First-principles data

| formula | space group | system | method | result | measured |
|---|---|---|---|---|---|
| fct FePt | - | - | WC | net spin moment 1.6 μB per atom | net moment 1.7 μB/atom |
| Ir6 Ni1 Pt1 | P4/nmm | - | DFT-r2SCAN | volume 14 Å³ per atom | - |
| In2AlTeSe2 | Cm | -3% biaxial strain in the (001) plane | HSE06+D3 | maximum first-shell bond length around indium 2.784 Å; strain component in the direction normal to (001) 1.961 % | - |
| Cd1 Se1 Sn1 Te1 | Amm2 | - | rVV10 | computed bandgap 0.0 eV | - |
| Al1 In1 S3 | R3c | +2% (0001) biaxial strain | DFT-PBEsol | volume 20 Å³ per atom | - |
| Mn1 Ni4 Sc1 | F4̄3m | - | DFT-r2SCAN | lattice parameter along the a axis 6.735 Å; crystallographic density D_x 7.278 g/cm^3; ⟨d_NN⟩ 2.511 Å | - |
| Cu1 P1 Pt1 Te2 | Cmc2₁ | (100) biaxial strain, ε_∥ = +2%, ε_⊥ = 0 | DFT-PBEsol | computed bandgap 0.0 eV | - |
| S8 Si3 Zr1 | P2/m | - | HISS | computed bandgap 0.8 eV | - |